First-principles data

## Ga in R-3m
MS-PBEl results
mean atomic volume: 22.1 Å³ per atom
experimental value: Ga (Cmcm): volume 18.68 Å³/atom (257 K, diffraction)

## Sr2PtZn3 in R-3m
MACE-MPA-0 (machine-learned potential) results
mean atomic volume: 21.2 Å³ per atom

## Na2CdTe2 in P3m1
DFT (r2SCAN) results
mean atomic volume: 30.7 Å³ per atom

## Ca2VAsO7 in Cm
PET-MAD-S 1.6 (machine-learned potential) results
mean atomic volume: 14.6 Å³ per atom

## In2Ga2AsP3 in R3m
SevenNet-0 (machine-learned potential) results
mean atomic volume: 24.4 Å³ per atom

## ZrMoCN in P-6
BEEF-vdW results
mean atomic volume: 12.3 Å³ per atom

## Ag2InGaS4 in I-4
PET-MAD-S 1.6 (machine-learned potential) results
mean atomic volume: 23.0 Å³ per atom

## Sc2S2Te in Immm
DFT (PBEsol) results
mean atomic volume: 24.1 Å³ per atom

## YScV2O8 in I-4m2
DFT (PBEsol) results
mean atomic volume: 12.4 Å³ per atom

## NaMgAsO4 in I-4, at 10 gigapascals
DFT (r2SCAN) results
mean atomic volume: 12.7 Å³ per atom

## Rh3P3I5Cl in P31m
rVV10 results
mean atomic volume: 25.7 Å³ per atom

## Hf2SSe3 in P-3m1
rVV10 results
mean atomic volume: 25.1 Å³ per atom

## CaZr2TeO8 in Cmmm, biaxial ε∥ = +1.5%, (001) plane
DFT (r2SCAN) results
mean atomic volume: 13.1 Å³ per atom

## Ni3Si in Pm-3m, +1% uniaxial strain along [110]
DFT (PBEsol) results
mean atomic volume: 10.4 Å³ per atom

## In2PSb in I-42d
BEEF-vdW results
mean atomic volume: 31.6 Å³ per atom

## Ag2In2SeS3 in C2, +1% biaxial strain in the (001) plane
DFT (LDA) results
mean atomic volume: 24.2 Å³ per atom

## Hg4SSeTe2 in Amm2
Stillinger-Weber (force field) results
mean atomic volume: 30.0 Å³ per atom

## fluorite CaF2
PET-OMAD-S (machine-learned potential) results
mean atomic volume: 13.3 Å³ per atom
experimental value: volume 13.59 Å³/atom (diffraction)

## CdHgZn5Te7 in R3m
DFT (PBEsol) results
mean atomic volume: 29.7 Å³ per atom

## PbGe9 in Cm
GFN1-xTB (tight binding) results
mean atomic volume: 25.7 Å³ per atom

## BeCuAgGeSe4 in I-4
MACE-MPA-0 (machine-learned potential) results
mean atomic volume: 22.2 Å³ per atom

## TiMoSi in P-62m
DFT (PBEsol) results
mean atomic volume: 14.7 Å³ per atom

## PtCu in P63/mmc
EAM (force field) results
mean atomic volume: 12.9 Å³ per atom

## beta-Sn in I41/amd, +0.8% biaxial strain in the (100) plane
hybrid DFT (HSE06) results
mean atomic volume: 27.5 Å³ per atom
experimental value: unstrained Sn (I41/amd): volume 27.06 Å³/atom (298 K, diffraction)